{"compound": "AlCo2W", "space_group": "P4/mmm", "method": "DFT-PBEsol", "bulk modulus [GPa]": 247}
{"compound": "1T-Li2NiO2", "method": "PBEsol+DMFT", "largest lasting moment of a d shell in the paramagnet [μB]": 1.891, "largest instantaneous moment of a d shell [μB]": 1.918}
{"compound": "Ga2Ti5Zn(100) surface", "space_group": "I4/mmm", "system": "9.9 Å thick", "method": "DFT-PBEsol", "work function [eV]": 4.01}
{"compound": "MgO3Zn2", "space_group": "P-3m1", "system": "substitutional Mn impurity at the Zn site (Mn_{Zn}) (site 2 of 2), substitution level 1/16", "method": "DFT-HSE06", "remark": "doubtful", "theoretical widest gap near the Fermi level [eV]": 2.001, "experiment": "MgO3Zn2 (alloy, P63mc): band gap = 3.99 eV (film, optical transmission)"}
{"compound": "MoSe4Ti", "space_group": "Cm", "method": "HSE06+D3(BJ)", "theoretical band gap [eV]": 0.00}
{"compound": "Al3Pd2RhZr3(10-10) surface", "space_group": "P-62m", "system": "12.4 Å thick", "method": "DFT-r2SCAN", "surface energy [J/m²]": 2.00}
{"compound": "palmierite-type Ba3Nb2O8", "space_group": "R-3m", "method": "DFT (LDA)", "theoretical widest gap near the Fermi level [eV]": 4.416, "theoretical gap between filled and empty levels [eV]": 4.416}
{"compound": "YRuAl11", "space_group": "C2/m", "system": "Lu substituting for Y, 1 in 4", "method": "SOGGA", "density of states within about 0.4 eV of the Fermi level [states/eV per atom]": 0.419}
{"compound": "Au4SiGeO6", "space_group": "P1", "method": "DFT-r2SCAN", "median energy of the optical transitions [eV]": 6.178, "energy of mixing from Au2GeO3 and Au2SiO3 in the Cc structure [meV/atom]": 2.828}
{"compound": "SSe2Sr6Te3", "space_group": "Cm", "method": "PET-OMAD-S (machine-learned potential)", "shear modulus (Hill average) [GPa]": 24.84, "Young's modulus (Hill average) [GPa]": 61.43, "highest zone-centre vibration of the computed cell [cm⁻¹]": 195.4, "energy of mixing from Sr3SeTe2 and Sr3SeS2 in the P-3m1 structure [meV/atom]": 16.59, "Poisson's ratio (Hill average)": 0.236, "longitudinal speed of sound in a polycrystal [km/s]": 3.904}
{"compound": "Ag5Au7", "space_group": "C2/m", "system": "substitutional Pd impurity at the Ag site (Pd_{Ag}) (next to 5 Ag and 7 Au), substitution level 1/15", "method": "PET-MAD-S 1.6 (machine-learned potential)", "substitution energy [eV]": -0.17}
{"compound": "cubic dititanium carbide", "system": "substitutional Y impurity at the Ti site (Y_{Ti}), 12.5% Y doping", "method": "r2SCAN+rVV10", "density of states within about 0.4 eV of the Fermi level [states/eV per atom]": 0.569}
{"compound": "Al5AsPSb3", "space_group": "R3m", "system": "substitutional Zn impurity at the Al site (Zn_{Al}) (next to 3 P and 1 Sb), substitution level 1/20", "method": "DFT-r2SCAN", "substitution energy [eV]": 0.69}
{"compound": "CaP2", "space_group": "P2_1/m", "method": "DFT-r2SCAN", "remark": "doubtful: the cells may differ in a second way, such as a distortion that only some of them made, so their differences needn't come from the stated change", "lattice constant c [Å]": 8.406}
{"compound": "Ga4Al2PAs5", "space_group": "R3", "method": "MS2", "remark": "doubtful: it includes the strain energy of another functional's geometry", "formation energy [eV per atom]": -0.43}
{"compound": "Ag3PSe4", "space_group": "Pmn2_1", "system": "substitutional Si impurity at the P site (Si_{P}), substitution level 1/4", "method": "DFT-HSE06", "theoretical widest gap near the Fermi level [eV]": 1.425, "theoretical gap between filled and empty levels [eV]": 0.000}